Experiment gives CuCaO2 (infinite-layer, P4/mmm) a highest zone-centre phonon of 573 cm⁻¹ (film, 300 K, infrared reflectivity). DFT (r2SCAN) gives infinite-layer CuCaO2 (remark: without LO-TO splitting) a highest phonon wavenumber at q = 0 (without LO–TO splitting) of 601 1/cm.
In experiments on LiI (Fm-3m), the highest zone-centre phonon is 144 cm⁻¹ (film, far-infrared transmission). DFT (PBEsol) predicts that LiI in Fm-3m (+2% uniaxial strain along [001]) (remark: without LO-TO splitting) has a highest phonon wavenumber at q = 0 (without LO–TO splitting) of 174 1/cm.
PET-OMAD-S (machine-learned potential) predicts that tetragonal ZnMgTe2 in P-4m2 (remark: without LO-TO splitting) has a highest phonon wavenumber at q = 0 (without LO–TO splitting) of 270 1/cm.
DFT (PBEsol) gives AgAl3 in Pm-3m (remark: without LO-TO splitting) a highest phonon wavenumber at q = 0 (without LO–TO splitting) of 287 1/cm.